Computed values

ZrSeS in P3m1, #156 | hybrid DFT (HSE06) | calculated electronic band gap: 1.32 eV; vs observed: ZrSeS (alloy, P-3m1): band gap = 1.32 eV (optical absorption)
Y2FeC2 in C2/m, #12 | DFT (r2SCAN) | shear elastic modulus: 56 GPa | E: 142 GPa
Na3Zn2SbO6 in C2/m, #12, temperature: 300, mass of: Na, mass: 6.9 | Boltzmann equation in r2SCAN, with Na's mass set to 6.9 | directionally averaged κ_L at room temperature from the r2SCAN phonon BTE with one element's mass altered: 5.53 W/(m K) | phonon thermal conductivity κ_ph in the highest-κ direction at room temperature, from the Boltzmann equation with r2SCAN and a modified mass for one element: 6.23 W/(m K) | r2SCAN BTE phonon thermal conductivity κ_ph in the direction of poorest heat conduction at room temperature, with one element assigned a different mass: 4.42 W/(m K) | ratio of κ_ph along the most conductive direction to that along the least conductive at room temperature with one element assigned a different mass (Boltzmann transport, r²SCAN meta-GGA): 1.41 | κ_lat (avg., isotopically pure, 300 K, r2SCAN-BTE, mass of one element modified): 5.58 W/(m K) | mean phonon Γ/ω at room temperature (r2SCAN BTE, atomic mass of one species altered): 3.17 %
Cd2SeS in I-42d | HSE06+D3 | calculated minimum direct energy gap: 1.85 eV | density ρ: 5.35 g/cm^3 | energy relative to the most stable decomposition products: 3 meV per atom